Computed values

crystal & space group & system & method & volume [Å³ per atom] & observed \\
\hline
orthorhombic CdMn$_3$TeO$_8$ & Fdd2 & - & PBE+U & 13.5 & - \\
C5H8Te3 & C2/c & - & rVV10 & 15.0 & - \\
orthorhombic ZnSiO$_3$ & Ibam & +2% strain applied along the [001] axis & PET-OMat-S (machine-learned potential) & 14.4 & unstrained ZnSiO3 (C2/c): volume 11.05 Å³/atom (diffraction) \\
HfTiCSi & R3m & - & SevenNet-l3i5 (machine-learned potential) & 14.3 & - \\
triclinic C$_{10}$H$_{10}$Br$_2$N$_2$ & P$\bar{1}$ & pressurized to 1 GPa & rVV10 & 10.9 & - \\
orthorhombic Ni$_5$IrTaTi & Pmm2 & under biaxial strain of -1% in the (010) plane & PBEsol & 12.0 & - \\
rhombohedral ordered In$_{0.8}$Al$_{0.2}$As$_{0.2}$Sb$_{0.8}$ & R3m & under biaxial strain of -1% in the (0001) plane & PBEsol & 31.8 & - \\
rhombohedral NiBaTe$_2$O$_8$ & R$\bar{3}$ & - & MS0 & 14.9 & - \\
rhombohedral In$_4$B$_3$P$_6$Sb & R3m & - & r²SCAN & 20.5 & - \\
hexagonal HfSrO$_3$ & P6$_3$mc & pressurized to 15 GPa & HSE06 & 13.7 & - \\
monoclinic Zn$_4$CdMgS$_6$ & Cm & - & MACE-MPA-0 (machine-learned potential) & 21.6 & - \\
orthorhombic MoNb$_2$O$_8$ & Cmm2 & -2.4% strain applied along the [010] axis & HSE06 & 13.7 & - \\